DFT (LDA) predicts that a 2D slab of 1T-tantalum(IV) sulfide (4 layers) has a workfunction of 5.38 eV. In the lab, TaS2 (P-3m1) shows a work function of 5.2 eV.
DFT-PBEsol predicts that the orthorhombic AgAuPdSn(1 0 0) surface (Pmn2₁) (7.0 Å film) has a workfunction of 4.76 eV.
DFT-PBEsol gives the (010) surface of Ti2HfCN2 (Imm2) (6.5 Å film) a workfunction of 3.09 eV.
DFT-PBE predicts that the tetragonal LaFe₂Ge₂(1 0 1) surface (I4/mmm) (3.8 Å film) (remark: doubtful) has a workfunction of 4.63 eV.
DFT-PBEsol gives the monoclinic ordered Ga₀.₅Al₀.₅(1 0 0) surface (C2/m) (9.5 Å film) a workfunction of 4.11 eV.
DFT-PBEsol predicts that the face-centered cubic ruthenium metal(1 1 1) surface (13.0 Å film) has a workfunction of 5.12 eV. Experiment gives Ru (hcp, P63/mmc) a work function of 4.7 eV.
DFT (LDA) gives the rhombohedral RuNiAl₄(11-20) surface (R-3m) (4.0 Å film) a workfunction of 4.55 eV.
DFT (r2SCAN) predicts that the orthorhombic W₂MoSi₆(0 1 0) surface (Fmmm) (7.9 Å film) has a workfunction of 4.58 eV.
DFT (r2SCAN) predicts that the orthorhombic TiMo₂(0 0 1) surface (Fmmm) (6.6 Å film) has a workfunction of 4.83 eV.
PBE+D3(BJ) gives a 2D slab of monoclinic ordered Ta₀.₅Nb₀.₅SeTe (Cm) (2 layers) (remark: doubtful) a workfunction of 5.06 eV.
DFT-PBEsol predicts that the monoclinic ordered RuGe₀.₅Si₀.₅(1 0 0) surface (P2₁) (14.4 Å film) has a workfunction of 4.74 eV.
DFT-PBE gives the (0001) surface of SnGe (R-3m) (21.5 Å film, hydrogen-capped) a workfunction of 4.61 eV.